compound & symmetry & functional & remark & result & measured \\
\hline
TbMn$_6$Ge$_6$(10$\bar{1}$1) & P6/mmm & r2SCAN meta-GGA & - & WF 4.49 eV & - \\
ScPtSi(210) & Pnma & r2SCAN meta-GGA & - & surface energy per unit area 1.67 J m-2 & - \\
KSnP & P6$_3$mc & r2SCAN+rVV10 & - & average volume per atom 29.0 Å^3/atom & - \\
Rb$_2$HgSnSe$_4$(211) & I$\bar{4}$2m & r2SCAN meta-GGA & - & surface energy per unit area 0.32 J m-2 & - \\
Pd$_4$GaSn & Pmn2$_1$ & r2SCAN meta-GGA & - & spin polarization of the current (negative for minority spin) 0.00 %; minimum directional plasma frequency 3.27 eV; largest principal value of the plasma frequency tensor 4.59 eV; bulk resistivity times mean free path, ρ$_{0λ}$ 22.7 10⁻¹⁶ Ω m²; (ρλ)_min (best transport axis) 16.5 10⁻¹⁶ Ω m²; ρλ figure of merit along the least favorable axis 29.0 10⁻¹⁶ Ω m² & - \\
tetragonal BiOCl & P4/nmm & r2SCAN+rVV10 & - & lattice thermal conductivity κ$_a$ at room temperature from r2SCAN BTE calculations 5.30 W/(m·K); component of the lattice thermal conductivity tensor along b at room temperature (DFT-r2SCAN, BTE) 5.30 W/(m·K); lattice thermal conductivity along [001] at room temperature obtained by solving the BTE with r2SCAN force constants 1.41 W/(m·K); phonon mean free path at which the normalized cumulative κ$_L$ reaches 0.5 (BTE with r2SCAN, T = 300 K) 13.2 nm; κ$_L$ (avg., isotopically pure, 300 K, r2SCAN-BTE) 4.04 W/(m·K); r2SCAN+rVV10 four-phonon scattering fraction for heat-carrying modes at room temperature 9.3 % & thermal conductivity = 1.2 W/(m K) (polycrystal, in the basal plane, 295 K) \\
HfNbO4 & I41md & Boltzmann equation in the hybrid HSE06 & - & fractional contribution of the wave-like channel to κ$_{ph}$ at room temperature (BTE, HSE06 force constants) 5.13 %; mode-averaged relative phonon linewidth ⟨Γ/ω⟩ (HSE06 + BTE, 300 K) 1.94 % & - \\
PbZrO3 & Amm2 & G0W0 from r2SCAN (with r2SCAN's spin-orbit coupling added) & - & calculated lowest direct energy gap at the G0W0 level including spin–orbit interaction 3.98 eV; calculated offset of the smallest direct gap above the band gap in G0W0 with SOC 0.27 eV & - \\
Mg$_5$Te$_4$S & I$\bar{4}$m2 & HSE06 hybrid DFT & - & calculated smallest direct gap 3.06 eV; calculated E$_{gap}$ with SO coupling 2.78 eV & - \\
AlB2-type YB$_2$ & P6/mmm & r2SCAN, at 300 K with vibrations & - & V(300 K) from r2SCAN with phonon contributions 12.28 Å^3/atom & volume = 12.12 Å³/atom (diffraction) \\
CuSeCN & R3m & HSE06 hybrid DFT & - & formation enthalpy 0.22 eV per atom & - \\
Ni$_3$RhSi$_4$ & P2$_1$/m & r2SCAN meta-GGA & - & formation enthalpy -0.56 eV per atom & - \\
RhGa$_5$ & I4/mcm & r2SCAN meta-GGA & - & bulk modulus B$_0$ 97 GPa & - \\
Cu$_2$In$_3$ & P$\bar{3}$m1 & G0W0 from r2SCAN & - & τ$_e$ at 2 eV (G₀W₀) 13.8 fs; inelastic mean free path of electrons at 2 eV from one-shot GW 17.5 nm; inelastic mean free path of electrons at 5 eV from one-shot GW 4.0 nm; quasihole lifetime at 2 eV from one-shot GW 15.3 fs; hole λ$_{inel}$ (2 eV, G₀W₀) 13.5 nm & - \\
Cu$_2$HgGeSe$_3$S & Cm & r2SCAN meta-GGA & - & formation enthalpy -0.32 eV per atom & - \\
calcite-type AlBO3 & R-3c & the RPA on the bulk modulus (on r2SCAN's orbitals) & - & RPA bulk modulus 220 GPa & bulk modulus = 207.2 GPa (synchrotron powder XRD in a diamond anvil cell at room temperature) \\
TaNb$_2$C$_2$(0001) & R$\bar{3}$m & r2SCAN meta-GGA & - & WF 4.60 eV & - \\
Ca$_9$Pb$_3$O$_2$ & P$\bar{3}$m1 & r2SCAN meta-GGA & - & bulk modulus B$_0$ 46 GPa & - \\
Cu$_6$CoO$_8$Cl & Fm$\bar{3}$m & r2SCAN+U & without scattering by electrons or spins; metallic, and in good metals electrons carry most of the heat; the lattice part leaves out scattering by electrons, so may be too high & lattice thermal conductivity along the a axis at room temperature from the Boltzmann transport equation with r2SCAN+U 11.23 W/(m·K); b-axis lattice thermal conductivity κ$_l$ at room temperature from Boltzmann transport theory at the r²SCAN+U level 11.23 W/(m·K); c-axis lattice thermal conductivity at room temperature from the Boltzmann transport equation with r2SCAN+U 11.23 W/(m·K); largest principal value of the r2SCAN+U BTE lattice thermal conductivity tensor at room temperature 11.23 W/(m·K); κ$_l$,avg (300 K, isotopically pure, BTE, r²SCAN+U) 11.42 W/(m·K) & - \\
Cr$_4$GeS$_8$ & F$\bar{4}$3m & r2SCAN meta-GGA & - & average volume per atom 18.5 Å^3/atom & - \\
Ag2TeS3 & Cc & rev-vdW-DF2 & - & mass density 5.46 g/cm^3; ΔE vs. competing phases 8 meV per atom & - \\
Ho$_5$Pt$_2$Te$_2$ & Cmce & HSE06 hybrid DFT & 4f moments left out & net magnetization 0.00 μ_B/atom & - \\
Li$_3$Pd$_4$ & R$\bar{3}$ & r2SCAN+rVV10 & - & G 28 GPa; modulus of elasticity in tension 78 GPa & - \\
LiV2O5 & Pmn21 & r2SCAN+U & - & maximum magnetic moment on an individual atom 0.64 μ_B; magnetization 0.00 T; magnetic energy difference ΔE = E$_{other}$ − E$_{FM}$ (lowest-energy other order) -16 meV per magnetic atom & - \\